Computed values

We ran r2SCAN+U+rVV10 on WTl2RbCl8 (P2/m) and found that its average volume per atom is 30.1 Å^3/atom.
When Li3IrF7 (Cm) is calculated with r²SCAN, the average volume per atom is 12.2 Å^3/atom.
We ran r²SCAN on BiCm3Sn4O14 (R-3m) and found that its average volume per atom is 13.5 Å^3/atom.
We ran r2SCAN+rVV10 on HgK2CsBr5 (Immm) and found that its average volume per atom is 36.4 Å^3/atom.
We ran r²SCAN on Ni15Mg2La2 (R-3m) and found that its average volume per atom is 13.3 Å^3/atom.
When LaMgCo (P-1) is calculated with r²SCAN, the average volume per atom is 22.9 Å^3/atom.
When In7Mg5Ba (Imm2) is calculated with r²SCAN, the average volume per atom is 25.4 Å^3/atom.
We ran r²SCAN on Be2LiKAs2 (P-3m1) and found that its average volume per atom is 18.9 Å^3/atom.
When IrCuCa2O6 (C2/m) is calculated with r2SCAN+U, the average volume per atom is 11.8 Å^3/atom.
We ran r²SCAN on In2Rh2Ba (I4/mmm) and found that its average volume per atom is 24.1 Å^3/atom.
We ran r²SCAN on K2Hf3OF12 (R-3m) and found that its average volume per atom is 13.5 Å^3/atom. When K2Hf3OF12 (R-3m) is measured, the volume is 13.51 Å³/atom (293 K, diffraction).
We ran r2SCAN+U on WZn2CuO6 (P21/c) and found that its average volume per atom is 10.6 Å^3/atom.
When CrTl2I6 (Fm-3m) is calculated with r2SCAN+U+rVV10, the average volume per atom is 36.3 Å^3/atom.
We ran r²SCAN on Ir3Ta2Mg (P4/mmm) and found that its average volume per atom is 15.7 Å^3/atom.
We ran r²SCAN on AgPt5As (P4/mmm) and found that its average volume per atom is 16.2 Å^3/atom.
We ran r²SCAN on YAsSe (P4/nmm) and found that its average volume per atom is 22.3 Å^3/atom.